{"compound": "rock-salt CaO", "space_group": "Fm-3m", "system": "(001) biaxial strain, ε = +1.2%", "method": "GW (G0W0@LDA)", "calculated minimum direct band gap [eV]": 6.593, "observed": "unstrained CaO (NaCl structure, Fm-3m): smallest direct gap = 6.88 eV (2 K, at X)"}
{"compound": "brucite MgH2O2", "space_group": "P-3m1", "system": "(0001) biaxial strain, ε = +2%", "method": "HSE06@PBE", "calculated minimum direct band gap [eV]": 6.189}
{"compound": "CdCl2-type CdBr2", "space_group": "R-3m", "system": "at a pressure of 1 GPa", "method": "PBE+D3(BJ)", "calculated minimum direct band gap [eV]": 2.888, "observed": "CdBr2 (R-3m) at ambient pressure: band gap = 4.47 eV"}
{"compound": "B1 KI", "system": "at a pressure of 1 GPa", "method": "LDA (VWN)", "calculated minimum direct band gap [eV]": 3.827, "observed": "KI (Fm-3m) at ambient pressure: band gap = 6.1 eV"}
{"compound": "cubic CdS", "space_group": "F-43m", "method": "GW (G0W0@PBE)", "calculated minimum direct band gap [eV]": 1.943, "observed": "band gap = 2.5 eV (cubic, direct)"}
{"compound": "zinc-blende BeS", "method": "DFT-PBEsol", "calculated minimum direct band gap [eV]": 5.516}
{"compound": "half-Heusler YNiBi", "method": "GW (G0W0@PBE)", "calculated minimum direct band gap [eV]": 1.051}
{"compound": "Ga3AlP4", "space_group": "P-43m", "method": "GLLB-SC", "calculated minimum direct band gap [eV]": 2.661}
{"compound": "LaPS4", "space_group": "I-4", "method": "HSE06@PBE", "calculated minimum direct band gap [eV]": 3.008}
{"compound": "zinc-blende AlAs", "space_group": "F-43m", "system": "[001] axis strained by +1%, remaining dimensions unchanged", "method": "DFT-PBEsol", "calculated minimum direct band gap [eV]": 1.776, "observed": "unstrained AlAs (zincblende, F-43m): smallest direct gap = 2.95 eV (300 K)"}
{"compound": "O3-NaRhO2", "space_group": "R-3m", "system": "+3% biaxial strain in the (0001) plane", "method": "SCAN", "calculated minimum direct band gap [eV]": 2.067, "observed": "unstrained NaRhO2 (R-3m): band gap = 1.8 eV (298 K, UV-vis diffuse reflectance)"}
{"compound": "CaC2-type BaO2", "system": "at a pressure of 10 GPa", "method": "HSE06@PBE", "calculated minimum direct band gap [eV]": 3.849}
{"compound": "ScAgSe2", "space_group": "P-3m1", "system": "(0001) in-plane biaxial strain of +1.5%, no out-of-plane cell relaxation", "method": "B3LYP", "calculated minimum direct band gap [eV]": 2.328}
{"compound": "AlSb", "space_group": "F-43m", "system": "at 2 GPa", "method": "GW (G0W0@PBE)", "calculated minimum direct band gap [eV]": 2.586, "observed": "AlSb (F-43m) at ambient pressure: smallest direct gap = 2.2 eV"}
{"compound": "wurtzite GaN", "space_group": "P63mc", "system": "-3% biaxial strain in the (0001) plane", "method": "GW (G0W0@PBEsol)", "calculated minimum direct band gap [eV]": 3.259, "observed": "unstrained GaN (wurtzite, P63mc): band gap = 3.39 eV (298 K)"}
{"compound": "beta-Li3N", "method": "DFT-PBEsol", "calculated minimum direct band gap [eV]": 2.143}
{"compound": "SrAgTeF", "space_group": "P4/nmm", "system": "on the lattice of BaAgTeF", "method": "HSE06@PBE", "calculated minimum direct band gap [eV]": 2.014}
{"compound": "CaMg2As2", "space_group": "P-3m1", "system": "+0.75% biaxial strain in the (0001) plane", "method": "DFT (LDA)", "calculated minimum direct band gap [eV]": 1.341}
{"compound": "AlB2N2P", "space_group": "I-4m2", "system": "+2.4% biaxial strain in the (001) plane, other dimensions held", "method": "HSE06@PBE", "calculated minimum direct band gap [eV]": 2.239}
{"compound": "TiSiC2", "space_group": "P3m1", "system": "-2% [0001] uniaxial strain", "method": "DFT (LDA)", "calculated minimum direct band gap [eV]": 1.023}
{"compound": "B2AsSb", "space_group": "R3m", "method": "DFT-PBEsol", "calculated minimum direct band gap [eV]": 1.382}
{"compound": "α-Li2O", "system": "(111) biaxial strain, ε = -1.2%", "method": "DFT (r2SCAN)", "calculated minimum direct band gap [eV]": 6.524}
{"compound": "3C-SiC", "space_group": "F-43m", "system": "+1% uniaxial strain along [110]", "method": "PBE0", "calculated minimum direct band gap [eV]": 6.404, "observed": "unstrained SiC (3C, F-43m): smallest direct gap = 6.0 eV (298 K)"}
{"compound": "CsAu", "space_group": "Pm-3m", "system": "-3.6% uniaxial strain along [001], other dimensions held", "method": "DFT (r2SCAN)", "calculated minimum direct band gap [eV]": 1.636}
{"compound": "YScInN3", "space_group": "P3m1", "method": "hybrid DFT (HSE06)", "calculated minimum direct band gap [eV]": 3.187}
{"compound": "rock-salt NaF", "system": "+1% [111] uniaxial strain", "method": "GW (G0W0@PBE)", "calculated minimum direct band gap [eV]": 10.52, "observed": "unstrained NaF (NaCl structure, Fm-3m): band gap = 11.6 eV"}
{"compound": "chalcopyrite-type LiPN2", "system": "[100] axis strained by +2%, remaining dimensions unchanged", "method": "DFT-PBEsol", "calculated minimum direct band gap [eV]": 4.592}
{"compound": "CaCl2", "space_group": "Fm-3m", "method": "DFT-PBEsol", "calculated minimum direct band gap [eV]": 4.714, "observed": "CaCl2 (Pnnm): band gap = 10.5 eV (single crystal, XPS and quantum yield)"}
{"compound": "CuAu-ordered GaAlAs2", "space_group": "P-4m2", "system": "-2.4% uniaxial strain along [001]", "method": "DFT-PBEsol", "calculated minimum direct band gap [eV]": 0.956}
{"compound": "galena (PbS)", "system": "at a pressure of 3 GPa", "method": "DFT (r2SCAN)", "calculated minimum direct band gap [eV]": 0.520, "observed": "PbS (rocksalt, Fm-3m) at ambient pressure: smallest direct gap = 0.41 eV (300 K, direct)"}
{"compound": "BeH2", "space_group": "P42/mnm", "method": "DFT-PBEsol", "calculated minimum direct band gap [eV]": 4.292}
{"compound": "hexagonal La2O2S", "system": "at a pressure of 6 GPa", "method": "DFT-PBE", "calculated minimum direct band gap [eV]": 3.426}